- ordered PbTe0.5S0.5 (11-20) (R-3m), 4.4 Å thin film: DFT-LDA ionization energy 5.14 eV
- stishovite (O2Si), (101) face, 4.5 Å thin film: HSE06@PBE ionization energy 8.91 eV; vs expt.: O2Si (amorphous): ionisation energy = 9.4 eV
- rock salt PbSe (110) (Fm-3m), 4.4 Å thin film: revTPSS ionization energy 4.83 eV
- zircon-type O4SiZr (110), 7.0 Å thin film: GGA-PBEsol ionization energy 7.80 eV
- AlCl3, isolated sheet, with +1% equibiaxial strain applied in the sheet plane: GGA-PBEsol ionization energy 7.93 eV
- Bi2Sb2Se3Te3 (010) (Cm), 4.2 Å thin film: HSE06@PBE ionization energy 5.62 eV
- 9R-SZn (11-20) (R3m), 3.8 Å thin film: r²SCAN ionization energy 6.50 eV; vs expt.: SZn (phase not stated): ionisation energy = 7.5 eV (photothreshold)
- 3R-WS2 (R3m), sheet, 3 layers: PBE+D3(BJ) (remark: doubtful) ionization energy 5.03 eV; vs expt.: WS2 (R3m): ionisation energy = 5.74 eV (film, 1 layer)
- ordered Mg0.5Zn0.5Se (11-20) (R3m), 8.3 Å thin film: HSE06@PBE ionization energy 6.64 eV
- KNaI2 (R-3m), (11-20) surface, 4.7 Å film: PBE+D4 ionization energy 5.63 eV
- In3PSb2 (11-20) (P3m1), 4.5 Å thin film: GGA-PBE ionization energy 4.82 eV
- Sc3InAlN5 (Imm2), (010) surface, 4.5 Å film: r²SCAN ionization energy 4.04 eV
- rock salt NY (001), 17.2 Å thin film: SCAN ionization energy 3.37 eV
- antifluorite Li2Se (Fm-3m), (111) surface, 17.4 Å film: RPBE ionization energy 4.39 eV
- ordered Si0.5Ge0.25Sn0.25 (11-20) (P3m1), H-capped slab of thickness 4.1 Å: GGA-PBEsol ionization energy 5.45 eV
- Ba2ZnO3 (C2/c), (001) surface, 18.7 Å film: HSE06@PBE ionization energy 5.35 eV
- N2PbSi (P3m1), isolated sheet, layer number N = 1: PBE+D3 (remark: doubtful) ionization energy 5.87 eV
- AlH3 (010) (Pnnm), 11.0 Å thin film: revPBE+D3(BJ) ionization energy 6.03 eV
- InGaS2 (P-3m1), sheet, 3 layers: PBEsol+D3 (remark: doubtful) ionization energy 5.56 eV
- beta-InSe (P63/mmc), sheet, 1 layer: PBE+D3(BJ) ionization energy 6.00 eV
- InLiSe2 (010) (Pna21), 4.3 Å thin film: PBE0@PBE ionization energy 7.24 eV
- O2PbSn (P4mm), isolated sheet, layer number N = 1: DFT-LDA (remark: doubtful) ionization energy 5.70 eV
- MoS3SeW (Cm), isolated sheet, layer number N = 1: r2SCAN+D3(BJ) (remark: doubtful) ionization energy 6.06 eV
- ordered Mg0.5Zn0.5O (11-20) (P3m1), 9.9 Å thin film: GGA-PBE ionization energy 5.77 eV
- CdClS2Sb (001) (Pnma), 12.8 Å thin film: HSE ionization energy 5.98 eV